Simulation summary

sodium rhodium bromide NaRhBr<sub>4</sub> (space group C2/m) | r²SCAN+rVV10 | average volume per atom 25.8 A^3/atom
RbPbTaS4 (space group P21/m) | r²SCAN+rVV10 | average volume per atom 29.2 A^3/atom
Pb2O3 (space group R-3c) | r2SCAN meta-GGA | average volume per atom 15.0 A^3/atom; vs experimental value: Pb2O3 (P21/c): volume = 15.28 Å³/atom (diffraction)
Ge<sub>2</sub>AsTe<sub>4</sub> (space group C2/m) | r²SCAN+rVV10 | average volume per atom 28.0 A^3/atom
Mg3Ni2In7 (space group Cmmm) | r2SCAN meta-GGA | average volume per atom 21.4 A^3/atom
eriochalcite (CuCl<sub>2</sub>·2H<sub>2</sub>O) | r²SCAN+rVV10 | average volume per atom 11.9 A^3/atom; vs experimental value: volume = 12.34 Å³/atom (diffraction)
HfNaAsSe (space group R3m) | r2SCAN meta-GGA | average volume per atom 23.2 A^3/atom
LaZr2Zn (space group P4mm) | r2SCAN meta-GGA | average volume per atom 24.3 A^3/atom
Ag2TeSe (space group Cm) | r²SCAN+rVV10 | average volume per atom 26.4 A^3/atom
La2GaAl (space group P4/mmm) | r2SCAN meta-GGA | average volume per atom 27.3 A^3/atom
palladium indium silicide Pd<sub>4</sub>InSi (space group Pnma) | r2SCAN meta-GGA | average volume per atom 15.7 A^3/atom
monazite-type VPrO<sub>4</sub> | r2SCAN meta-GGA | average volume per atom 13.6 A^3/atom
Pd2HfGa (space group Pmmn) | r2SCAN meta-GGA | average volume per atom 16.1 A^3/atom
Rb<sub>3</sub>MoO<sub>3</sub>F<sub>3</sub> (space group R3) | r2SCAN meta-GGA | average volume per atom 19.0 A^3/atom
calcium yttrium hafnium phosphide CaY<sub>2</sub>HfP<sub>4</sub> (space group P2/m) | r2SCAN meta-GGA | average volume per atom 21.8 A^3/atom
GaV<sub>9</sub>GeSi (space group Pmm2) | r2SCAN meta-GGA | average volume per atom 13.2 A^3/atom